Simulation summary

* scandium indium oxide ScInO3 (R32, rhombohedral), pressure: 8 GPa: GLLB-SC theoretical band gap 5.55 eV
* gallium vanadium telluride GaVTe4 (P2/m, monoclinic), [001] axis strained by -1.5%, remaining dimensions unchanged: PW91 density of states within about 0.4 eV of the Fermi level 0.561 states/eV per atom, largest spin moment on one atom 1.579 μB
* rubidium manganese telluride Rb2MnTe2 (Ibam, orthorhombic): PBEsol+U largest spin moment on one atom 4.466 μB
* GeSi2 (P-3m1, trigonal), (0001) plane strained biaxially by -2.4%: DFT-HSE06 theoretical smallest direct gap 1.903 eV
* ordered Ba0.5Sr0.5Hf0.5Zr0.5O3 (F-43m, cubic): DFT-r2SCAN lattice constant a 8.315 Å, density 6.825 g/cm³, mean distance to the nearest neighbour 2.244 Å, shortest distance from Sr to its first shell of neighbours 2.940 Å, longest distance from Sr to its first shell of neighbours 2.940 Å
* ordered Sc0.5Ga0.5N (P3m1, trigonal), [11-20], [0001] shear strain component = +3.6%: DFT-PBEsol mean distance to the nearest neighbour 1.992 Å, shortest distance from N to its first shell of neighbours 1.944 Å, longest distance from N to its first shell of neighbours 2.124 Å
* calcium magnesium copper oxide CaMgCuO3 (Imm2, orthorhombic), pressure: 4 GPa: MACE-MPA-0 (machine-learned potential) volume 11.3 Å³/atom
* magnesium zinc oxide MgZn2O3 (C2/m, monoclinic), -0.8% uniaxial strain parallel to [100]: PET-OMat-S (machine-learned potential) volume 10.0 Å³/atom
* CsPbI2Br (Pmmm, orthorhombic), initially P21/m: DFT-r2SCAN (remark: doubtful: it includes the strain energy of another functional's geometry) formation energy -1.37 eV/atom
* Mg-Ag compound Mg3Ag13 (P4mm, tetragonal): EAM (force field) shear modulus (Hill average) 22.42 GPa, Young's modulus (Hill average) 62.02 GPa, elastic constant C11 101.6 GPa, elastic constant C12 82.53 GPa, elastic constant C13 81.18 GPa, elastic constant C33 103.0 GPa
* rubidium lithium sulfide RbLiS (P63/mmc, hexagonal), using the KLiS cell parameters: GW (G0W0 from PBE) theoretical smallest direct gap 4.774 eV
* zirconium tantalum silicide ZrTaSi2 (Pmm2, orthorhombic), pressure: 2.5 GPa: DFT-r2SCAN density of states within about 0.4 eV of the Fermi level 0.433 states/eV per atom
* ordered In0.5Ga0.5Se0.75Te0.25 (P3m1, trigonal): PET-OMat-S+D3(BJ) (machine-learned potential) formation energy -0.42 eV/atom
* TiHf2NbO8 (P2): SCAN largest spin moment on one atom 0.506 μB
* ordered Cd0.25Hg0.25Zn0.5S (P3m1, trigonal): optB88-vdW volume 23.4 Å³/atom
* Pb6S5Se (C2/m, monoclinic): PET-OMat-S (machine-learned potential) formation energy -0.55 eV/atom
* WTeO6 (Fm-3m, cubic): DFT-PBEsol formation energy -1.49 eV/atom
* Sr3Hf2SnO9 (P4/mmm), +3.6% shear strain between [110] and [001]: PET-MAD-S 1.6+D3(BJ) (machine-learned potential) energy relative to the unstrained cell 4.789 meV/atom, shear stress 3.119 GPa
* WSSe, isolated sheet, in-plane εxx = εyy = -1%: SevenNet-0 (machine-learned potential) energy relative to the unstrained cell 2.915 meV/atom, mean in-plane stress, positive in tension -1.567 N/m
* tantalum molybdenum oxide TaMoO4, isolated sheet, in-plane εxx = εyy = +0.75%: DFT-r2SCAN theoretical band gap 0.00 eV
* 1T-vanadium(IV) telluride (P-3m1, trigonal), +1% uniaxial strain parallel to [0001]: PBE+rVV10L net magnetic moment 0.23 μB/atom
* CaTiO3 (P4mm): GW (G0W0 from PBE) theoretical smallest direct gap 4.633 eV; vs lab value: CaTiO3 (orthorhombic perovskite, Pnma): smallest direct gap = 3.5 eV (Gamma-Gamma, approximate)
* ordered Ge0.25Si0.75O2 (C2/m, monoclinic), (010) plane strained biaxially by +1.5%: r²SCAN+D3(BJ) theoretical band gap 4.19 eV
* antiferrodistortive strontium titanium oxide: DFT-r2SCAN lowest optical phonon at the zone centre (negative if imaginary) -86.24 cm⁻¹
* elemental gallium-I, (100) plane strained biaxially by +1.2%: rSCAN density of states within about 0.2 eV of the Fermi level 0.196 states/eV per atom
* ordered Hf0.25Zr0.75O2 (Pmm2, orthorhombic): DFT-PBEsol (remark: doubtful: it includes the strain energy of another functional's geometry) formation energy -3.54 eV/atom
* gallium aluminum arsenide GaAl2As3 (P3m1, trigonal), (0001) plane strained biaxially by -1.2%: DFT-HSE06 theoretical smallest direct gap 2.112 eV
* PtCoGeSi (Pmc21, orthorhombic), -4.5% uniaxial strain parallel to [100]: DFT-PBE longest distance from Ge to its first shell of neighbours 2.820 Å, mean transverse strain 1.752 %
* gallium monotelluride (F-43m, cubic): DFT (LDA) formation energy 0.04 eV/atom; vs lab value: GaTe (C2/m): formation enthalpy = -78.8 kJ/mol (298 K, calorimetry)
* zirconium(IV) silicate (Cmmm, orthorhombic): DFT-r2SCAN (remark: without LO-TO splitting) highest zone-center phonon frequency 857 cm-1; vs lab value: ZrSiO4 (zircon, tetragonal, I41/amd): highest zone-centre phonon = 1008 cm⁻¹ (Raman spectroscopy)
* Ni3Si (Pm-3m), +3.6% biaxial strain in the (111) plane, other dimensions held: DFT-PBE lowest optical phonon at the zone centre (negative if imaginary) 157.3 cm⁻¹
* lanthanum yttrium nitride LaY4N5 (R-3m, rhombohedral), +2% biaxial strain in (0001), no Poisson relaxation: DFT-PBE mean distance to the nearest neighbour 2.516 Å, shortest distance from La to its first shell of neighbours 2.612 Å, longest distance from La to its first shell of neighbours 2.612 Å